{"compound": "monoclinic ZrSi₂N₄", "space_group": "P2₁/m, monoclinic", "method": "MACE-MPA-0+D3(BJ) (machine-learned potential)", "E_form [eV atom⁻¹]": -1.17}
{"compound": "CdHgSeTe", "space_group": "P3m1", "system": "(11-20) surface, 8.9 Å film", "method": "DFT-LDA", "calculated band gap [eV]": 0.94}
{"compound": "trigonal ordered MoS₁.₇₅Se₀.₂₅", "space_group": "P3m1, trigonal", "method": "SCAN", "remark": "doubtful: it includes the strain energy of another functional's geometry", "E_form [eV atom⁻¹]": -0.94}
{"compound": "rhombohedral ordered Sn₀.₇₅Si₀.₂₅O₂", "space_group": "R3̄, rhombohedral", "system": "neutral tin vacancy (V_Sn), 24 atoms/cell", "method": "GGA-PBEsol", "remark": "doubtful", "net spin magnetization integrated over the cell [μB]": 0.095, "maximum site-projected spin moment [μB]": 0.033}
{"compound": "CdI2-type hafnium(IV) selenide", "system": "ultrathin sheet, 2 layers thick", "method": "HSE06@PBE", "ionization potential [eV]": 5.90}
{"compound": "monoclinic ordered GaP₀.₅As₀.₅", "space_group": "Pm, monoclinic", "system": "neutral gallium vacancy (V_Ga) (site 6 of 6), 24-atom host supercell, chemical potentials taken from the elemental phases", "method": "PET-OMAD-S (machine-learned potential)", "formation energy E_f [eV]": 3.85}
{"compound": "tetragonal Ba₂S₃ (110) surface", "space_group": "I4₁md, tetragonal", "system": "4.2 Å thin film", "method": "optB88-vdW", "remark": "doubtful: it includes the strain energy of another functional's geometry", "E_surf [J m-2]": 0.54}
{"compound": "rhombohedral ordered SnS₀.₅Se₀.₅", "space_group": "R3̄m, rhombohedral", "system": "bromine replacing selenium (Br_Se), 1 of 7 replaced", "method": "GGA-PBE", "unit cell dimension a [Å]": 4.249, "c-axis length [Å]": 20.85, "mean dopant-site bond length (CN = 6) [Å]": 3.200, "relative change in mean atomic volume [%]": 3.456}
{"compound": "MoPt2-type VPt2", "space_group": "Immm", "method": "GGA-PBE", "unit cell dimension a [Å]": 2.743, "unit cell dimension b [Å]": 3.819, "c-axis length [Å]": 8.417, "crystal density [g/cc]": 16.62, "mean NN distance [Å]": 2.704, "closest atom–atom distance [Å]": 2.700, "expt.": "a = 2.73, b = 3.8, c = 8.323 Å (diffraction, on the paper's own axes)"}
{"compound": "Ge3Si", "space_group": "P63mc", "method": "HSE06@PBE", "remark": "doubtful: the step to a band edge, which was taken from another method's bands, may not hold here", "calculated lowest direct bandgap [eV]": 0.766}
{"compound": "orthorhombic Fe₂Ni", "space_group": "Immm, orthorhombic", "system": "aluminum replacing nickel (Al_Ni), 1 of 9 replaced", "method": "PET-OMat-S (machine-learned potential)", "energy of substitution [eV]": -0.73}
{"compound": "monoclinic Mg₂ZnO₃ (100) surface", "space_group": "C2/m, monoclinic", "system": "12.8 Å thin film", "method": "HSE06@PBE", "calculated lowest direct bandgap [eV]": 4.219}
{"compound": "monoclinic Hf₃CN₂", "space_group": "C2/m, monoclinic", "system": "neutral hafnium vacancy (V_Hf) (site 2 of 2), 30-atom host supercell, chemical potentials taken from the elemental phases", "method": "GGA-PBEsol", "formation energy E_f [eV]": 4.29}
{"compound": "tetragonal BaMg₄Si₃", "space_group": "P4/mmm, tetragonal", "system": "neutral magnesium interstitial (Mgᵢ), 32-atom host supercell, chemical potentials taken from the elemental phases", "method": "GGA-PBE", "formation energy E_f [eV]": 1.06}
{"compound": "Ca2GaSn", "space_group": "Amm2", "method": "GGA-PBEsol", "mean density of states in a window of roughly ±0.2 eV centred on EF [states/eV per atom]": 0.324, "⟨vF⟩ [10⁵ m/s]": 4.378}
{"compound": "FeNiB2", "space_group": "Pmn21", "system": "(010) surface, 15.6 Å film", "method": "PET-OMat-S (machine-learned potential)", "E_surf [J m-2]": 2.10}